Within DFT-r2SCAN, rock-salt LaTe (at 4.5 gigapascals) is found to have an electrons' mean free path at 300 K of 6.061 nm.
antifluorite Li2Se ((001) biaxial strain, ε = +0.5%) was studied in DFT (LDA), where its hole mass (harmonic mean over directions) equals 0.543 m_e, its energy relative to the unstrained cell equals 0.148 meV/atom and its mean in-plane stress, positive in tension equals 0.406 GPa.
wurtzite BP (#186) was studied in GW (G0W0@LDA), where its calculated smallest direct gap equals 3.622 eV. In the lab, BP (F-43m) shows a smallest direct gap of 4.25 eV (film, photo- and electroreflectance).
Within DFT-PBE, NbTiCN (#156) is found to have a density of states within about 0.2 eV of the Fermi level of 0.724 states/eV per atom and a mean Fermi velocity of 2.451 10⁵ m/s.
Within DFT (LDA), B2NP (Cm) (-1.5% uniaxial strain along [010]) is found to have a volume of 9.5 Å³/atom.
Within DFT-PBEsol, rock-salt ZnO (#225) (at 3 gigapascals) is found to have a lattice constant a of 4.252 Å, a density of 7.030 g/cm³, a mean distance to the nearest neighbour of 2.126 Å, a shortest distance from O to its first shell of neighbours of 2.126 Å, a longest distance from O to its first shell of neighbours of 2.126 Å and a change in volume of -1.524 %. As measured, ZnO (rock salt, Fm-3m) has a = 4.27 Å (298 K, high-pressure phase, extrapolated to zero pressure, high-pressure X-ray diffraction). As measured, ZnO (rock salt, Fm-3m) at ambient pressure has a density of 6.91 g/cm³.
Within r2SCAN+rVV10, ordered In0.5Al0.5N (#160) is found to have a hole mass (harmonic mean over directions) of 0.410 m_e.
Within DFT-PBEsol, rock-salt LuS (Fm-3m) (+0.75% biaxial strain in the (001) plane) is found to have a volume of 18.9 Å³/atom. As measured, unstrained LuS (Fm-3m) has a volume of 19.12 Å³/atom (diffraction).
LaPb3 intermetallic (#221) was studied in optB88-vdW, where its density of states within about 0.4 eV of the Fermi level equals 0.612 states/eV per atom.
Within DFT-PBEsol, B2 RuAl (Pm-3m) is found to have a lattice constant a of 2.976 Å, a density of 8.066 g/cm³, a mean distance to the nearest neighbour of 2.577 Å and a mean distance from Ru to its 8 nearest neighbours of 2.577 Å. As measured, RuAl (Pm-3m) has a = 2.992 Å (diffraction) and a density of 7.95 g/cm³ (B2).
Within PET-OMAD-S (machine-learned potential), ZrCO4 (#141) (remark: without LO-TO splitting) is found to have a top optical phonon of 980 cm-1.
cubic ReO3 was studied in DFT-PBEsol (remark: doubtful), where its density of states within about 0.2 eV of the Fermi level equals 0.217 states/eV per atom.